Calculated properties

## Fe<sub>3</sub>CoNi<sub>3</sub> (space group Imm2, orthorhombic)
EAM (force field) results
V/N: 11.2 A^3/atom

## Rh<sub>2</sub>Se<sub>3</sub> (space group R-3c, rhombohedral), at p = 1.5 GPa
DFT-PBE results
V/N: 19.1 A^3/atom

## Au<sub>6</sub>STeCl<sub>2</sub> (space group C2, monoclinic)
PET-OMat-S (machine-learned potential) results
V/N: 24.0 A^3/atom

## orthorhombic GeTe
DFT (LDA) results
remark: doubtful: this method may have relaxed the cell to another structure than the given one
V/N: 25.5 A^3/atom
experimental value: GeTe (Fm-3m): volume = 27.16 Å³/atom (diffraction)

## T-La<sub>2</sub>CuO<sub>4</sub> (space group I4/mmm, tetragonal), (110) in-plane biaxial strain of +2.4%
DFT-PBEsol results
V/N: 13.5 A^3/atom
experimental value: unstrained La2CuO4 (Cmce): volume = 13.58 Å³/atom (diffraction)

## Cu<sub>2</sub>NiSn (space group Amm2, orthorhombic), (001) in-plane biaxial strain of -2%
SevenNet-0 (machine-learned potential) results
V/N: 13.7 A^3/atom
experimental value: unstrained Cu2NiSn (Fm-3m): volume = 13.26 Å³/atom (diffraction)

## Al3As2Sb (space group I-4m2)
PBE+D3 results
V/N: 25.2 A^3/atom

## CdTe
CHGNet 0.3.0+D3(BJ) (machine-learned potential) results
V/N: 34.7 A^3/atom
experimental value: volume = 34.01 Å³/atom (diffraction)

## WZ InP, (11-20) in-plane biaxial strain of -2%
Vashishta (force field) results
V/N: 25.3 A^3/atom
experimental value: unstrained InP (F-43m): volume = 25.41 Å³/atom (diffraction)

## Gd<sub>2</sub>CdP<sub>2</sub> (space group Cmc2<sub>1</sub>, orthorhombic)
PBE+U results
V/N: 22.9 A^3/atom

## La<sub>2</sub>NiZnO<sub>6</sub> (space group R-3, rhombohedral), [0001] axis strained uniaxially by +3%
DFT (LDA) results
V/N: 11.2 A^3/atom

## Sn3SiGe5C9 (space group P31m), -1% biaxial strain in the (0001) plane
SevenNet-0 (machine-learned potential) results
V/N: 13.3 A^3/atom